Calculated properties

* CdSnGe2O7 (C2), -2.4% biaxial strain in the (001) plane: DFT (PBEsol) effective mass of electrons 0.25 m_0
* CaGa$_2$P$_2$ (P6$_3$/mmc, no. 194): DFT (PBE) Voigt–Reuss–Hill shear modulus 46.68 GPa, isotropic Young's modulus in the Voigt–Reuss–Hill (VRH) scheme 112.4 GPa, C11 131.7 GPa, C12 32.41 GPa, C13 30.42 GPa
* HfSnO$_4$ (R$\bar{3}$m, no. 166): DFT (PBEsol) ΔH$_f$ -2.5 eV atom⁻¹
* ScInAlN3 (Cm), -3.6% biaxial strain in the (001) plane, other dimensions held: PET-OMAD-S (machine-learned potential) energy difference ΔE with respect to the unstrained lattice 42.43 meV atom⁻¹, average in-plane stress (σ$_{xx}$ + σ$_{yy}$)/2 (tensile > 0) -15.43 GPa
* TiMo$_3$Ge$_8$ (Pm, no. 6), -3% uniaxial strain along [100]: DFT (PBEsol) maximum distance from Mo to its first-shell neighbors 2.897 Å, ⟨ε$_⊥$⟩ 0.807 %
* Ca2ZrTiO6 (P4/mmm): SevenNet-0 (machine-learned potential) (remark: without LO-TO splitting) ω$_{max}$(Γ) 801 cm-1
* HfWTi$_2$O$_8$ (C222, no. 21), +2% biaxial strain in the (001) plane: revPBE magnetic moment per atom 0.2 μB/atom
* ZrF4 (Ccce), at 6 GPa: GLLB-SC (remark: doubtful) direction-averaged hole mass m$_h$ (harmonic mean) 4.513 m_0
* B2 CoAl: DFT (PBE) electronic density of states near the Fermi level (within about 0.2 eV) 0.429 states/eV per atom, Voigt–Reuss–Hill shear modulus 108.9 GPa, isotropic Young's modulus in the Voigt–Reuss–Hill (VRH) scheme 272.2 GPa, C11 278.9 GPa, C12 132.4 GPa, C44 142.1 GPa; vs measured: Young's modulus = 300 GPa
* HfTe2 (P-3m1), -1.5% uniaxial strain along [1-100]: LDA+SOC electronic density of states near the Fermi level (within about 0.2 eV) 0.325 states/eV per atom, average Fermi velocity 5.210 10⁵ m/s
* MnLi (Pm-3m), on the lattice of MnV: MACE-MPA-0 (machine-learned potential) (remark: without LO-TO splitting) ω$_{max}$(Γ) 418 cm-1
* ZrTiPb$_2$ (Pmma, no. 51): PET-OMat-S (machine-learned potential) atomic volume 23 Å3/atom
* CuAlCr$_2$Te$_6$ (R3, no. 146): DFT (PBE) magnetic moment per atom 0.5 μB/atom
* pyrochlore Y$_2$Ge$_2$O$_7$, +1.2% uniaxial strain along [111]: r2SCAN meta-GGA calculated band gap 4.0 eV
* face-centered cubic Au: rVV10 bulk modulus K 131 GPa; vs measured: bulk modulus = 165 GPa (typical value)
* ScPS$_4$ (I$\bar{4}$, no. 82): r2SCAN meta-GGA direction-averaged hole mass m$_h$ (harmonic mean) 1.614 m_0
* CdSnAs2 (P-4m2): DFT (PBEsol) Voigt–Reuss–Hill shear modulus 21.64 GPa, isotropic Young's modulus in the Voigt–Reuss–Hill (VRH) scheme 57.40 GPa, energy difference ΔE with respect to the I$\bar{4}$2d phase 24.64 meV atom⁻¹, Hill-averaged Poisson ratio 0.326, aggregate compressional wave velocity V$_P$ 3.855 km/s, isotropic aggregate V$_S$ 1.959 km/s; vs measured: CdSnAs2 (I-42d): Young's modulus = 75.3 GPa, transverse speed of sound = 2.06 km/s
* Sc2Se2Te, sheet: HSE06 hybrid DFT calculated direct band gap 1.962 eV
* Ca$_2$Nb$_2$O$_7$ (Fd$\bar{3}$m, no. 227), -0.5% biaxial strain in the (110) plane: DFT (PBEsol) energy difference ΔE with respect to the unstrained lattice 0.682 meV atom⁻¹, average in-plane stress (σ$_{xx}$ + σ$_{yy}$)/2 (tensile > 0) -1.590 GPa
* NaCaSb (P4/nmm, no. 129): HSE06 hybrid DFT calculated band gap 1.6 eV
* CuBiPCl (Pmn2$_1$, no. 31): DFT (PBEsol) ΔH$_f$ -0.2 eV atom⁻¹
* ScAlO$_3$ (C2/m, no. 12), -0.75% biaxial strain in the (001) plane: DFT (PBEsol) direction-averaged hole mass m$_h$ (harmonic mean) 2.086 m_0
* InB$_3$N$_2$P$_2$ (P$\bar{6}$m2, no. 187): vdW-DF-cx (remark: doubtful: it includes the strain energy of another functional's geometry) ΔH$_f$ 0.5 eV atom⁻¹
* BiVO4 (P-4m2), at 20 GPa: DFT (PBE) lattice parameter along the a axis 3.471 Å, c-axis lattice parameter 5.087 Å, mass per unit volume 8.777 g/cm³, mean NN distance 2.093 Å, shortest center-to-vertex distance in the Bi coordination polyhedron 2.248 Å, maximum distance from Bi to its first-shell neighbors 2.248 Å; vs measured: BiVO4 (pucherite, Pbcn) at ambient pressure: density = 6.57 g/cm³
* ZnSnO3 (C2/m): DFT (PBEsol) calculated band gap 0.8 eV; vs measured: ZnSnO3 (phase not stated): band gap = 3.5 eV (1e+20 carriers per cm³)
* Ir2Si (P63/mmc): MACE-MPA-0 (machine-learned potential) atomic volume 14 Å3/atom
* Sc$_3$In$_2$N$_5$ (R$\bar{3}$m, no. 166), +1.5% biaxial strain in the (0001) plane, other dimensions held: MACE-MPA-0+D3(BJ) (machine-learned potential) (remark: without LO-TO splitting) ω$_{max}$(Γ) 546 cm-1
* BN (Fmm2), +1.2% biaxial strain in the (010) plane: rev-vdW-DF2 lowest Γ-point phonon frequency excluding acoustic modes (imaginary reported as negative) 748.9 cm-1
* LiLaTa$_2$O$_6$ (P4/mmm, no. 123): SevenNet-l3i5 (machine-learned potential) C44 19.26 GPa
* AuCuSn$_2$ (P$\bar{6}$m2, no. 187), -0.8% biaxial strain in the (0001) plane: DFT (PBE) electronic density of states near the Fermi level (within about 0.2 eV) 0.359 states/eV per atom, energy difference ΔE with respect to the unstrained lattice 1.194 meV atom⁻¹, average in-plane stress (σ$_{xx}$ + σ$_{yy}$)/2 (tensile > 0) -1.077 GPa
* Ba$_2$OsInO$_6$ (Fm$\bar{3}$m, no. 225): r2SCAN meta-GGA (remark: not the ground state) mass per unit volume 8.031 g/cm³, mean NN distance 2.177 Å, lattice parameter along the a axis 8.237 Å, mean distance between the indium site and the 6 closest atoms 2.148 Å; vs measured: a = 8.224 Å (295 K, powder X-ray diffraction)
* zinc-blende SnC (F$\bar{4}$3m, no. 216): DFT (PBEsol) atomic volume 16 Å3/atom